Calculated properties

Within PBEsol, VTa4NbC6 in No. 156 is found to have a volume of 10.6 Å³/atom.

Al4NSb3 in No. 121 was studied in HSE06, where its volume equals 22.7 Å³/atom.

ordered Cd0.2Zn0.8Te in No. 160 was studied in HISS, where its volume equals 29.7 Å³/atom.

Within HISS, MgScCuZn in F-43m is found to have a volume of 17.1 Å³/atom.

Within LDA, N2SeS2O2 in No. 15 (under 2 GPa) is found to have a volume of 14.7 Å³/atom.

Within r2SCAN, LaYTe2F2 in No. 10 is found to have a volume of 26.6 Å³/atom.

Mg2Ga3 in R-3m was studied in PET-OMat-S (machine-learned potential), where its volume equals 19.7 Å³/atom.

Within r²SCAN+D3(BJ), antimonyl chloride (SbOCl) in No. 129 is found to have a volume of 17.6 Å³/atom. As measured, SbOCl (P21/c) has a volume of 22.66 Å³/atom (diffraction).

Within HSE06, NbV2C in Cmcm is found to have a volume of 11.7 Å³/atom.

Within PBEsol, Nb5Ru in No. 65 is found to have a volume of 16.7 Å³/atom.

Ta8Ga in No. 139 was studied in PBEsol, where its volume equals 17.4 Å³/atom.

Tl3CO3F in No. 176 was studied in SevenNet-0 (machine-learned potential), where its volume equals 19.7 Å³/atom. Experimentally, Tl3CO3F (P21/m) has a volume of 18.27 Å³/atom (diffraction).

Within PBEsol, Nb6InSn in No. 200 (ε_[001] = -1%, uniaxial) is found to have a volume of 18.1 Å³/atom.

Within PBEsol, Hf3Ru2Ni in No. 123 is found to have a volume of 16.2 Å³/atom.

CaBe2P2 in No. 164 was studied in vdW-DF3-opt1, where its volume equals 15.7 Å³/atom.

Within PBEsol+U, CaBiSbTiO6 in No. 146 is found to have a volume of 13.8 Å³/atom.